First-principles data

- Cu2SiS3 (space group Cmc21), +2.25% biaxial strain in the (010) plane: HISS calculated band gap 2.76 eV [expt.: unstrained Cu2SiS3 (Cc): band gap = 2.56 eV (powder)]